Calculated properties

When Ag2Na3H5 (space group C2/m) is calculated with r²SCAN (remark: doubtful: two programs disagree under PBEsol), the volume is 16.7 Å³/atom. When β1-trinickel silicide is calculated with MACE-MPA-0 (machine-learned potential), the volume is 10.8 Å³/atom. We ran GGA-PBEsol on CsLi<sub>2</sub>BiBr<sub>6</sub> (space group R-3) (biaxially strained by -1% in the (10-10) plane) and found that its volume is 35.3 Å³/atom. We ran MACE-MPA-0 (machine-learned potential) on BaLaAgS<sub>3</sub> (space group Cmcm) (uniaxial [001] strain of -1.5%) and found that its volume is 26.5 Å³/atom. We ran PET-OMat-S (machine-learned potential) on Sr<sub>2</sub>IrRuFe<sub>2</sub>Pb<sub>4</sub> (space group C222) and found that its volume is 24.3 Å³/atom. When BaLa<sub>2</sub>Ca<sub>3</sub> (space group P4/mmm) is calculated with PET-OMat-S (machine-learned potential), the volume is 44.1 Å³/atom. We ran HSE on TaCr<sub>2</sub> (space group I4<sub>1</sub>/amd) and found that its volume is 13.5 Å³/atom. Experimentally, TaCr2 (P63/mmc) has a volume of 14.11 Å³/atom (diffraction). We ran MACE-MPA-0 (machine-learned potential) on TiNb2Fe2Pd (space group I4mm) and found that its volume is 14.8 Å³/atom. When TaCu<sub>2</sub>In (space group Fm-3m) is calculated with MACE-MPA-0 (machine-learned potential), the volume is 15.3 Å³/atom. We ran GGA-PBEsol on TiMn2 (space group I4/mmm) and found that its volume is 11.9 Å³/atom. Experimentally, TiMn2 (P63/mmc) has a volume of 13.27 Å³/atom (diffraction). When ZnMg<sub>2</sub> (space group I4/mcm) is calculated with HSE12s+SOC, the volume is 20.3 Å³/atom. We ran HSE12s on Si4Ge3C (space group P-43m) and found that its volume is 17.9 Å³/atom. We ran rev-vdW-DF2 on PdPtSn<sub>2</sub>S<sub>8</sub> (space group P-1) (biaxially strained by +1.2% in the (100) plane) and found that its volume is 21.3 Å³/atom. We ran HISS on TaGeSe2 (space group P-6m2) and found that its volume is 21.7 Å³/atom. When InGaSe<sub>2</sub> (space group P3m1) (P = 0.5 GPa) is calculated with r2SCAN+D4, the volume is 26.6 Å³/atom. We ran r²SCAN on Pb<sub>4</sub>CdTe<sub>5</sub> (space group Immm) and found that its volume is 33.5 Å³/atom. We ran GGA-PBEsol on Al<sub>4</sub>PAs<sub>2</sub>Sb (space group R3m) (uniaxial [0001] strain of +1%) and found that its volume is 23.9 Å³/atom. When TiPt<sub>5</sub>P (space group P4/mmm) is calculated with PET-OMat-S (machine-learned potential), the volume is 15.5 Å³/atom. We ran TM on K<sub>2</sub>ZnS<sub>2</sub> (space group Ibam) and found that its volume is 25.5 Å³/atom. We ran r²SCAN on MgCd<sub>2</sub>HgSe<sub>4</sub> (space group Pmm2) and found that its volume is 28.3 Å³/atom. When Pb<sub>3</sub>Sn<sub>2</sub>S<sub>3</sub>Se<sub>2</sub> (space group R3m) is calculated with revPBE0+SOC, the volume is 28.1 Å³/atom. When La3N2S (space group C2/m) is calculated with vdW-DF3-opt1, the volume is 20.3 Å³/atom. We ran LDA on SrSn<sub>2</sub>N<sub>2</sub> (space group R-3m) (remark: doubtful: it relaxed to a cell whose proportions differ from the given one's by over 8%) and found that its volume is 18.0 Å³/atom. We ran r2SCAN+SOC on Pb<sub>4</sub>Cd<sub>2</sub>Se<sub>5</sub>Te (space group P-3m1) (biaxially strained by +1.5% in the (0001) plane) and found that its volume is 28.4 Å³/atom. We ran GGA-PBEsol on CuAlSTe (space group Cc) (biaxially strained by +2% in the (001) plane) and found that its volume is 22.3 Å³/atom. When In<sub>2</sub>GaAl<sub>2</sub>Sb<sub>5</sub> (space group R3m) (P = 1 GPa) is calculated with r²SCAN, the volume is 31.0 Å³/atom. We ran GGA-PBEsol on fluorite-type barium bromide and found that its volume is 36.5 Å³/atom. As measured, BaBr2 (Pnma) has a volume of 33.90 Å³/atom (diffraction). We ran r²SCAN on InAl<sub>3</sub>P<sub>3</sub>N (space group P3m1) and found that its volume is 19.0 Å³/atom. We ran LDA on Fe<sub>3</sub>Rh (space group Pm-3m) (remark: not the ground state; doubtful) and found that its volume is 10.6 Å³/atom. When MgCd<sub>3</sub> (space group Pm-3m) is calculated with vdW-DF-cx, the volume is 20.3 Å³/atom. Measurements on MgCd3 (P63/mmc) find a volume of 21.22 Å³/atom (diffraction). We ran vdW-DF3-opt1 on Pt<sub>8</sub>Cu (space group I4/mmm) and found that its volume is 14.8 Å³/atom. We ran optB88-vdW on Rb<sub>2</sub>LuScS<sub>4</sub> (space group P2/m) and found that its volume is 25.1 Å³/atom.